Calculated properties

When La2Sb [I4/mmm] is calculated with PBE, the cell volume per atom is 33 Å³ per atom. Experiment gives it a volume of 32.32 Å³/atom (diffraction). We ran WC on Zr3HfC4 [Pm-3m] (uniaxial [111] strain of +2%, laterally clamped) and found that its mean density of states in a window of roughly ±0.2 eV centred on E_F is 0.137 states/eV per atom. We ran PET-OMat-S (machine-learned potential) on Cd2MgSTe2 [Imm2] ((100) plane strained biaxially by +2%) and found that its cell volume per atom is 32 Å³ per atom. When Cu3K3As2 [R-3m] ((0001) plane strained biaxially by +1.5%) is calculated with LDA (remark: doubtful), the electron band mass is 0.33 mₑ. When BiNaS2 [P4/mmm] (under 4 GPa pressure) is calculated with PW91, the cell volume per atom is 22 Å³ per atom. When BaCoF4 [Cmc21] is calculated with r2SCAN, the maximum distance from Ba to its first-shell neighbors is 2.821 Å. We ran PET-OMAD-S (machine-learned potential) on AlGaP2 [P-4m2] and found that its E_form is -0.5 eV per atom. When Au2SiP2 [Cmcm] is calculated with r2SCAN, the lowest q = 0 optical phonon frequency ν_opt (minus sign if imaginary) is -106.4 cm^-1. When PtMn [P4/mmm] (-1% biaxial strain in the (110) plane) is calculated with PBEsol (remark: not the ground state), the lattice constant a is 2.867 Å, the c is 3.486 Å, the D_calc is 14.50 g/cm3, the nearest-neighbor distance averaged over all atoms is 2.657 Å, the min. Mn–1NN distance is 2.657 Å and the maximum distance from Mn to its first-shell neighbors is 2.867 Å. Experiment gives unstrained PtMn (β', CuAu I type (L1_0), P4/mmm) a = 2.83 Å (primitive tetragonal cell). When MgSO4 [Cmcm] (-2.25% uniaxial strain along [010]) is calculated with PBE0@PBE, the theoretical smallest valence-to-conduction band gap at the same k-point is 8.842 eV. When a two-dimensional crystal of SnZrS4 is calculated with optB88-vdW, the electron affinity (EA) is 6.6 eV. We ran PBE on HfSi [Cmmm] and found that its E_form is -0.5 eV per atom. Experiment gives HfSi (Pnma) a formation enthalpy of -34 kcal/mol, or -0.737 eV/atom (298 K, listed as formation energy).